First-principles data

- AlGaP2 (space group P-4m2), 1 + 1 superlattice: PBEsol+D3(BJ) electron effective mass 0.40 m0
- cubic perovskite MgAgF$_{3}$ (space group Pm$\bar{3}$m, no. 221): PBEsol electron effective mass 0.45 m0
- Mg$_{3}$P$_{2}$ (space group Pn$\bar{3}$m, no. 224): PBEsol electron effective mass 0.31 m0
- CaC2-type BaO$_{2}$: PW91 electron effective mass 0.58 m0
- cubic BaTiO3 (space group Pm-3m): PBE electron effective mass 0.58 m0; vs observed: BaTiO3 (P4mm): electron mass = 6.5 m_e
- SnGe$_{3}$S$_{2}$Te$_{2}$ (space group Pm, no. 6): LDA (remark: doubtful) electron effective mass 0.17 m0
- ordered InI$_{0.5}$Br$_{0.5}$ (space group Amm2, no. 38), 1 + 1 superlattice: PBEsol electron effective mass 0.22 m0
- AlIn$_{2}$GaN$_{4}$ (space group Cm, no. 8), 1 + 1 superlattice: PBE electron effective mass 0.10 m0
- CsKAl$_{2}$F$_{8}$ (space group P$\bar{4}$m2, no. 115), 2 + 2 superlattice: r²SCAN electron effective mass 0.56 m0
- Cd$_{2}$MgZnTe$_{4}$ (space group P222$_{1}$, no. 17), 2 + 2 superlattice: PBEsol electron effective mass 0.09 m0
- Sc$_{4}$AlInN$_{6}$ (space group Pmmn, no. 59), 2 + 2 superlattice: PBE electron effective mass 0.39 m0
- MoWSSe$_{3}$ (space group P3m1, no. 156), 2 + 2 superlattice: LDA electron effective mass 0.51 m0
- SrSeS (space group Cmme, no. 67), 2 + 2 superlattice: PBEsol electron effective mass 0.73 m0
- Cd3ZnTeSSe2 (space group Pm), 3 + 3 superlattice: mBJ (remark: doubtful: the cells may differ in a second way, such as a distortion that only some of them made, so their differences needn't come from the stated change) electron effective mass 0.19 m0
- NaLiTaNbO$_{6}$ (space group R3, no. 146), 1 + 1 superlattice: MS2 electron effective mass 1.28 m0
- Mg3Zn3SSe5 (space group Cm), 2 + 2 superlattice: PBEsol electron effective mass 0.14 m0
- CdMgZn2Se2S2 (space group P-42m), 2 + 2 superlattice: vdW-DF electron effective mass 0.15 m0
- Li$_{2}$NbBiO$_{6}$ (space group R32, no. 155), 2 + 2 superlattice: PW91 electron effective mass 0.58 m0
- ordered Mg$_{0.5}$Cd$_{0.5}$O (space group P$\bar{4}$m2, no. 115): PBE+D3 electron effective mass 0.21 m0
- SnSSe (space group I2$_{1}$2$_{1}$2$_{1}$, no. 24): PBE electron effective mass 0.33 m0
- WZ AlAs: GLLB-SC (remark: doubtful) electron effective mass 0.32 m0; vs observed: AlAs (zincblende, F-43m): electron mass = 0.35 m_e (X minimum)
- SnPtSe$_{2}$S$_{2}$ (space group Cm, no. 8), 1 + 1 superlattice: LDA (remark: doubtful: the gap is so narrow that the bands may be inverted) electron effective mass 0.35 m0
- BaSrTiSnO$_{6}$ (space group P4/mmm, no. 123), 2 + 2 superlattice: LDA electron effective mass 0.62 m0
- ordered ZnS$_{0.5}$Se$_{0.5}$ (space group P3m1, no. 156): LDA electron effective mass 0.14 m0
- PbCl$_{2}$ (space group P4$_{2}$/mnm, no. 136): GLLB-SC electron effective mass 0.72 m0
- InI (space group Cmcm, no. 63): r²SCAN electron effective mass 0.25 m0
- GaBP2O8 (space group P-4), 2 + 2 superlattice: PBEsol electron effective mass 0.86 m0
- rhombohedral Mo₂TeSSe₂ (space group R3m), 1 + 1 superlattice: LDA (VWN) (remark: doubtful) electron effective mass 0.69 m0
- tausonite (SrTiO$_{3}$): PBE electron effective mass 0.56 m0; vs observed: electron mass = 1.8 mₑ (roughly, a density-of-states mass, at light doping, below 9 K, from the electronic specific heat, on Nb-doped single crystals)
- ZnCdTe2 (space group P-4m2): BLYP electron effective mass 0.07 m0
- SnGeSeS (space group Pm), 2 + 2 superlattice: revPBE (remark: doubtful) electron effective mass 0.26 m0
- ordered In$_{0.75}$Al$_{0.25}$As (space group Amm2, no. 38): r2SCAN+D4 electron effective mass 0.03 m0